Calculated properties

Crystal; Space group; Case; Method; Remark; Result; observed
Cr3AlN; No. 221; -; GGA-PBE; -; average volume per atom 11 Å^3/atom; -
Sn3SiO8; R-3; -; MACE-MPA-0 (machine-learned potential); -; average volume per atom 10 Å^3/atom; -
Li4SrSe2Br2; P4/mmm; -1.5% uniaxial strain along [110]; GGA-PBE; -; avg. transverse strain εT 0.371 %; -
lanthanum yttriate; No. 156; +2.4% uniaxial strain along [1-100]; GGA-PBE; -; average volume per atom 15 Å^3/atom; -
lanthanum hexaboride; No. 221; +1.5% biaxial strain in the (001) plane; GGA-PBE; -; DOS near EF (about ±0.2 eV) 0.132 states/eV per atom; -
manganese monoselenide; No. 36; -1% uniaxial strain along [010]; MACE-MPA-0+D3(BJ) (machine-learned potential); doubtful; "strain energy 0.239 meV per atom; uniaxial stress (+ tensile, − compressive) -0.298 GPa"; -
YScN2; No. 123; -4.5% uniaxial strain along [100]; GGA-PBEsol; -; "strain energy 29.51 meV per atom; uniaxial stress (+ tensile, − compressive) -16.47 GPa"; -
AlB2-type niobium diboride; -; -; GGA-PBEsol; -; θD^el 892.2 K; Debye temperature 846 K (polycrystal, calorimetric, low-temperature specific heat)